DFT results

- HfS<sub>4</sub>Sn (Imma), -0.75% biaxial strain in the (010) plane: MACE-MPA-0 (machine-learned potential) mean atomic volume 23.7 Å³ per atom
- RuGe (Pm-3m): r2SCAN+SOC mean atomic volume 13.7 Å³ per atom
- Hg<sub>3</sub>MgS<sub>8</sub>Zn<sub>4</sub> (Pm), +1.5% uniaxial strain along [100]: SevenNet-0 (machine-learned potential) mean atomic volume 23.1 Å³ per atom
- ordered W<sub>0.375</sub>Mo<sub>0.625</sub>N (Cm), -1% biaxial strain in the (001) plane: PET-MAD-S 1.6 (machine-learned potential) mean atomic volume 10.0 Å³ per atom
- Ge<sub>2</sub>N<sub>8</sub>SiSn<sub>3</sub> (Pm), +2% biaxial strain in the (001) plane: DFT-PBEsol mean atomic volume 14.3 Å³ per atom
- O<sub>2</sub>Ti (P4<sub>2</sub>/nmc): SevenNet-l3i5+D3(BJ) (machine-learned potential) mean atomic volume 9.9 Å³ per atom; vs experiment: O2Ti (P42/mnm): volume 10.41 Å³/atom (diffraction)
- AgO<sub>2</sub>Sc (P3m1): DFT (LDA) mean atomic volume 14.3 Å³ per atom
- NbW (Cmmm), at 6 GPa: SCAN mean atomic volume 16.1 Å³ per atom
- MnO<sub>8</sub>Ru<sub>3</sub> (C2/m): PET-OMat-S (machine-learned potential) mean atomic volume 10.7 Å³ per atom
- alpha-O<sub>3</sub>Ti<sub>2</sub>, +1% biaxial strain in the (0001) plane: PET-OMat-S (machine-learned potential) mean atomic volume 10.7 Å³ per atom; vs experiment: unstrained O3Ti2 (R-3c): volume 10.44 Å³/atom (diffraction)
- CoNi4Si10 (I4/mmm): MACE-MPA-0 (machine-learned potential) mean atomic volume 13.3 Å³ per atom
- AsGaInP (Cm), +0.75% uniaxial strain along [010]: DFT-PBEsol mean atomic volume 24.0 Å³ per atom
- BN<sub>2</sub>Sc (R3): PBE+D3(BJ) mean atomic volume 11.7 Å³ per atom
- WC-type TeZr: PET-OMAD-S (machine-learned potential) mean atomic volume 23.4 Å³ per atom; vs experiment: volume 23.68 Å³/atom (diffraction)
- Ta3NbV2N6 (P321), -0.8% biaxial strain in the (0001) plane: DFT-PBEsol mean atomic volume 10.4 Å³ per atom
- Br<sub>4</sub>Ti (C2/c), +2.4% biaxial strain in the (001) plane: PET-MAD-S 1.6+D3(BJ) (machine-learned potential) mean atomic volume 30.8 Å³ per atom; vs experiment: unstrained Br4Ti (Pa-3): volume 35.67 Å³/atom (diffraction)
- L12 Fe<sub>3</sub>Pd, at 3 GPa, started as Pm-3m: MACE-MPA-0 (machine-learned potential) mean atomic volume 12.7 Å³ per atom; vs experiment: Fe3Pd (Pm-3m) at ambient pressure: volume 13.91 Å³/atom (diffraction)
- NSiTi<sub>2</sub> (R-3m), +2.25% biaxial strain in the (11-20) plane: PET-OMat-S (machine-learned potential) mean atomic volume 12.9 Å³ per atom
- alpha-SiZr: DFT-PBEsol mean atomic volume 17.3 Å³ per atom; vs experiment: volume 17.41 Å³/atom (diffraction)
- CdPd2 (Fd-3m): DFT-r2SCAN mean atomic volume 17.2 Å³ per atom
- N<sub>2</sub>TaTi (P4/mmm), +1% biaxial strain in the (001) plane: PET-OMat-S (machine-learned potential) mean atomic volume 10.4 Å³ per atom
- AlRuTaTi (F-43m), at 2 GPa: optB86b-vdW mean atomic volume 15.5 Å³ per atom
- AuInO (P-42m), at 4 GPa: SevenNet-l3i5 (machine-learned potential) mean atomic volume 18.3 Å³ per atom
- NaCuF2 (P4/mmm): DFT-PBE mean atomic volume 12.4 Å³ per atom
- O<sub>6</sub>Pb<sub>2</sub>TiZr (P4/mmm), at 12 GPa: r2SCAN+rVV10 mean atomic volume 12.5 Å³ per atom
- LiF2H (R-3m): revPBE+D3(BJ) mean atomic volume 8.8 Å³ per atom
- hexagonal B<sub>2</sub>Nb: DFT (LDA) mean atomic volume 8.9 Å³ per atom
- Al<sub>2</sub>CS (P3m1): MACE-MPA-0 (machine-learned potential) mean atomic volume 15.7 Å³ per atom
- NaCl-type SeSr: PBE+D3 mean atomic volume 30.4 Å³ per atom; vs experiment: volume 30.23 Å³/atom (diffraction)
- aktashite (As<sub>4</sub>Cu<sub>6</sub>Hg<sub>3</sub>S<sub>12</sub>), -1% uniaxial strain along [0001]: PET-MAD-S 1.6+D3(BJ) (machine-learned potential) mean atomic volume 19.9 Å³ per atom; vs experiment: unstrained As4Cu6Hg3S12 (R3): volume 20.43 Å³/atom (diffraction)
- ordered Ga<sub>0.6</sub>Al<sub>0.4</sub>Sb (R3m): DFT-r2SCAN mean atomic volume 29.1 Å³ per atom
- CInTi<sub>2</sub> (P6<sub>3</sub>/mmc), at 3 GPa: DFT-PBEsol mean atomic volume 14.4 Å³ per atom